1. CrZn [P4/mmm]: SevenNet-l3i5 (machine-learned potential) (remark: not the ground state) mean atomic volume 12.6 Å³ per atom
2. Sn (tin) [Cmcm], (001) in-plane biaxial strain of +3%: HSE (remark: doubtful: the k-points may have missed a band edge, or a crossing of bands) calculated band gap 0.25 eV; vs experimental value: unstrained Sn (Fd-3m): band gap 0 eV (at an unstated temperature)
3. Zr3TiO8 [Cmmm]: WC mean atomic volume 12.2 Å³ per atom
4. In4B2Sb3As3 [P-4m2]: r²SCAN heat of formation 0.10 eV per atom
5. VNi5 [F-43m]: r²SCAN heat of formation 0.01 eV per atom
6. Te2Se [R3m], +2.4% biaxial strain in the (0001) plane, other dimensions held: HSE06+D3 calculated band gap 0.57 eV
7. BeAg2TiTe4 [Ama2]: PET-MAD-S 1.6 (machine-learned potential) Hill-averaged shear modulus G_H 11.40 GPa, Hill Young's modulus E_H 31.62 GPa, Voigt-Reuss-Hill Poisson ratio ν_VRH 0.387, longitudinal wave velocity of the polycrystalline aggregate 3.326 km s⁻¹, S-wave velocity of the polycrystalline material 1.429 km s⁻¹, Θ_D (elastic) 156.3 K
8. SbSBr (antimony sulfobromide) [P3m1]: rev-vdW-DF2 onset energy of strong light absorption (abs. coeff. 10/μm) 1.774 eV, 589 nm reflectivity 37.47 %, index of refraction n for 589 nm light 4.046, extinction coefficient k at 589 nm 0.647, index of refraction n for 193 nm light 0.987, extinction coefficient k at 193 nm 1.624